DFT results

1. monoclinic silver carbonate(001), 4.9-Å-thick slab: PBE valence band maximum below the vacuum level 5.79 eV
2. CdTiCl₆, Hf substitutional on Ti (Hf_Ti) in a sheet, 1-in-4 replacement: PBEsol valence band maximum below the vacuum level 7.80 eV
3. TeSe(100) (C2, No. 5), 16.5-Å-thick slab: PBE valence band maximum below the vacuum level 5.30 eV
4. ordered CaSe₀.₅Te₀.₅(11-20) (R-3m, No. 166), 8.7-Å-thick slab: HSE06 valence band maximum below the vacuum level 4.99 eV
5. ordered Sc₀.₂₅Ga₀.₂₅Al₀.₅N(010) (Cm, No. 8), 4.9-Å-thick slab: PBE valence band maximum below the vacuum level 4.81 eV
6. α-germanium monosulfide, free-standing 2D crystal, 1 monolayer: r²SCAN valence band maximum below the vacuum level 5.18 eV [lab value: GeS (orthorhombic layered, Pnma): ionisation energy 5.74 eV (XPS)]
7. ordered Ga₀.₂₅Al₀.₇₅N(010) (Cm, No. 8), 4.7-Å-thick slab: LDA valence band maximum below the vacuum level 5.67 eV
8. wurtzite zinc oxide(10-10) (P6₃mc, No. 186), 11.4-Å-thick slab: PBE+D3 valence band maximum below the vacuum level 5.84 eV [lab value: ionisation energy 7.82 eV ((10-10) face)]
9. ScBiSb₂Se₃Te₃ (Pm, No. 6), free-standing 2D crystal, 2 layers thick: r2SCAN+rVV10 (remark: doubtful) valence band maximum below the vacuum level 5.71 eV
10. Mg₄Zn₃O₇(100) (C2/m, No. 12), 9.5-Å-thick slab: revPBE valence band maximum below the vacuum level 4.06 eV
11. TiSSe (R3m, No. 160), free-standing 2D crystal, 3 layers thick: PBE+D3(BJ) (remark: doubtful: the smearing may have much effect on the result) valence band maximum below the vacuum level 6.13 eV
12. ordered Mg₀.₅Hg₀.₅Br₂, free-standing 2D crystal: PBEsol valence band maximum below the vacuum level 7.03 eV
13. KAuS(100) (Cmcm, No. 63), 6.3-Å-thick slab: WC valence band maximum below the vacuum level 4.60 eV
14. La2O2Bi2SeS3, sheet: PBE (remark: doubtful) valence band maximum below the vacuum level 5.37 eV
15. InGaSeTe (R3m), sheet, 1 layer: PBE+D3 (remark: doubtful) valence band maximum below the vacuum level 5.42 eV
16. Cd₂PCl(11-20) (P3m1, No. 156), 8.6-Å-thick slab: HSE03 valence band maximum below the vacuum level 5.60 eV
17. rock-salt NaBr (Fm-3m), (110) surface, 10.5 Å film: r²SCAN valence band maximum below the vacuum level 6.19 eV
18. ordered W₀.₅Mo₀.₅Te₂ (Cm, No. 8), free-standing 2D crystal, 2 layers thick: PBE0@PBE (remark: doubtful) valence band maximum below the vacuum level 5.21 eV
19. Ag3PS4 (Pmn21), (100) surface, 15.1 Å film: PBE+D3(BJ) valence band maximum below the vacuum level 5.56 eV
20. SnSi3 (R3m), (11-20) surface, 8.1 Å film, hydrogen-capped: HSE06@PBE valence band maximum below the vacuum level 5.02 eV
21. B1 scandium nitride(110), 9.6-Å-thick slab: BLYP valence band maximum below the vacuum level 3.30 eV
22. hexagonal diamond (carbon), (10-11) surface plane, 4.8 Å film with H-terminated surfaces: PBE+D3 valence band maximum below the vacuum level 3.92 eV
23. rocksalt calcium selenide(110), 8.4-Å-thick slab: PBE valence band maximum below the vacuum level 4.51 eV
24. ordered Sr₀.₂₅Ca₀.₇₅CdBr₄, free-standing 2D crystal: LDA valence band maximum below the vacuum level 7.63 eV